Within AM05, ordered Ta0.5Nb0.5N [Imm2] is found to have a calculated bandgap energy of 0.00 eV.
Within DFT-HSE06, Rb2AuTlF6 [Fm-3m] is found to have a calculated bandgap energy of 0.39 eV.
Within WC, TiMoAs2 [Pmc21] is found to have a N(E) within ~0.2 eV of EF of 0.456 states/eV per atom.
Within SevenNet-l3i5 (machine-learned potential), MoP2 [Cmc21] is found to have a bulk modulus B of 167 GPa. Experiment gives it a bulk modulus of 238 GPa (equation-of-state fit to compression data).
TaHfGe [I4/mmm] was studied in DFT-HSE06, where its bulk modulus B equals 169 GPa.
Within r2SCAN+D3(BJ), BGa2Sb3As6 [P3m1] is found to have a formation energy per atom of 0.08 eV/atom.
Hf3Zr3PtSb2 [P-62m] (-1% biaxial strain in the (0001) plane) was studied in DFT-r2SCAN, where its ε⊥ (normal to the (0001) plane) equals 0.979 %.
Within rev-vdW-DF2, Sb2Te3 [R-3m] (-1.5% biaxial strain in the (10-10) plane) is found to have a volume per atom of 31.6 Å³ per atom.
Within MACE-MPA-0 (machine-learned potential), YNi4SnAl2 [R-3m] is found to have a bulk modulus B of 89 GPa.
Within SevenNet-l3i5 (machine-learned potential), Al2GaScN4 [Pm] (Pm order with 62% unlike pairs) is found to have a volume per atom of 11.8 Å³ per atom.
Within DFT-r2SCAN, Pd6Se [R-3m] (+1% uniaxial strain along [1-100]) (remark: doubtful: the average over energy may be far from the value at the Fermi level itself, and can even change the other way) is found to have a N(E) within ~0.2 eV of EF of 0.794 states/eV per atom.
Within DFT-r2SCAN, K3NiO2 [P42/mnm] (-1% biaxial strain in the (110) plane) is found to have a spin polarization around the Fermi energy of -100 % and a largest atomic spin magnetic moment of 0.790 μ_B.
Nb2CoLaO7Br [P4/mmm] (-0.75% biaxial strain in the (001) plane) was studied in DFT-r2SCAN, where its N(E) within ~0.4 eV of EF equals 0.238 states/eV per atom, its spin polarization around the Fermi energy equals -97.13 %, its largest atomic spin magnetic moment equals 2.637 μ_B, its elastic strain energy equals 1.179 meV/atom and its average in-plane normal stress (+ tensile, − compressive) equals -1.591 GPa.
Bi2Zn2Ba [I4/mmm] (+0.5% uniaxial strain along [110]) was studied in DFT-r2SCAN, where its volume per atom equals 28.4 Å³ per atom.
Pb4GeTe5 [R-3m] was studied in PET-OMat-S (machine-learned potential), where its isotropic shear modulus μ (Hill approximation) equals 19.88 GPa, its VRH-averaged elastic modulus E equals 50.83 GPa, its C11 equals 62.91 GPa, its C12 equals 19.22 GPa, its C13 equals 31.42 GPa and its C33 equals 54.70 GPa.
Within DFT-PBEsol, InNi8Ca3 [R3m] (at 10 GPa) is found to have a N(E) within ~0.4 eV of EF of 0.766 states/eV per atom.
Within HSE12, Co8W3Nb [P-4m2] is found to have a calculated bandgap energy of 0.00 eV.
Within DFT-r2SCAN, Cs4TiO4 (cesium orthotitanate) [C2/m] is found to have a calculated minimum direct energy gap of 1.083 eV.
Ti2HfBa3O9 [Amm2] (-2.25% biaxial strain in the (010) plane) was studied in DFT-r2SCAN, where its volume per atom equals 13.1 Å³ per atom.
Within vdW-DF-cx, Fe2InSi [P4/mmm] (no spin) (remark: doubtful: it includes the strain energy of another functional's geometry) is found to have an energy relative to the ferromagnetically initialized state of 20.22 meV per Fe atom.
SnCuO2 [C2/m] was studied in LDA+U, where its largest atomic spin magnetic moment equals 0.000 μ_B.
TaRuCoGa [P4/nmm] was studied in DFT-PBEsol, where its N(E) within ~0.4 eV of EF equals 0.494 states/eV per atom and its ΔE vs. F-43m order equals -60.91 meV/atom.
Within DFT (LDA), Ga4CoPtSc2 [Amm2] is found to have a N(E) within ~0.2 eV of EF of 0.616 states/eV per atom.
Within GW (G₀W₀@r2SCAN), Ga2B3N5 [Cm] (+0.75% biaxial strain in the (010) plane) is found to have a calculated bandgap energy of 4.16 eV.